Calculated properties

Crystal & Space group & Functional & Result & experimental value \\
\hline
KMgSb & P4/nmm, #129 & PBE & mean atomic volume 32.6 Å³ per atom & volume 31.65 Å³/atom (diffraction) \\
AlBV & Cmcm, #63 & PBE & volumetric mass density 4.46 g/cc; energy above the convex hull of competing phases 43 meV/atom; atomization energy per atom 5.56 eV per atom; DOS(E$_F$) 0.64 per eV per atom & - \\